First-principles data

Compound; Space group; Case; Functional; Remark; Result; expt.
Hf₂ZrS₂Se₄; -; 2D sheet, -2% in-plane biaxial strain; PBEsol; -; electron affinity 5.3 eV; -
Li₂AgBi intermetallic; F4̄3m; uniaxial strain ε = +1% along [001]; PBEsol; -; cell volume per atom 19 Å³/atom; unstrained Li2AgBi (F-43m): volume = 19.10 Å³/atom (diffraction)
tin zinc oxide (Sn₂ZnO₃); -; 2D sheet, +4% in-plane biaxial strain; PET-OMAD-S (machine-learned potential); -; wavenumber of the lowest-lying optical phonon at the Brillouin zone centre (negative if imaginary) 38.01 cm-1; -
TiWAl intermetallic; Fmm2; -; PBEsol; -; longest center-to-vertex distance in the Ti coordination polyhedron 3.307 Å; -
ordered Mg₀.₇₅Zn₀.₂₅O; Cmmm; -; PBEsol; -; "Hill shear modulus 105.8 GPa; Young's modulus (Voigt–Reuss–Hill average) 261.8 GPa; E − E(R3̄m) -2.74 meV/atom; Poisson's ratio νH in the Hill approximation 0.238; longitudinal sound velocity vl (polycrystalline) 8.315 km/s"; -
ordered Mg₀.₅Zn₀.₅O; P3m1; +0.5% (0001) biaxial strain; rigid-ion Morse (force field); without LO-TO splitting; highest phonon wavenumber at q = 0 (without LO–TO splitting) 633 cm-1; -
titanium germanide (TiGe); F4̄3m; -; PBEsol; -; cell volume per atom 24 Å³/atom; -
gamma-Si3N4; Fd-3m; at 4.5 GPa; PET-MAD-S 1.6 (machine-learned potential); -; cell volume per atom 8 Å³/atom; Si3N4 (P63/m) at ambient pressure: volume = 10.39 Å³/atom (200 K, diffraction)